rock-salt SmTe (Fm-3m, cubic), explicit 4f valence electrons by BLYP => a-axis length 6.679 Å [experiment: a = 6.594 Å (cubic)]
GaY (Cmcm, orthorhombic) by HSE06 => a-axis length 4.345 Å, unit-cell parameter b 10.859 Å, c-axis lattice parameter 4.086 Å [experiment: a = 4.302, b = 10.86, c = 4.073 Å (diffraction, on the paper's own axes)]
Cd4As2I3 (Pa-3, cubic) by r²SCAN+D3 => a-axis length 13.029 Å [experiment: a = 12.993 Å (single crystal, X-ray diffraction)]
rock-salt CaTe (Fm-3m, cubic) by HSE06 => a-axis length 6.381 Å [experiment: a = 6.35 Å (NaCl type, 298 K)]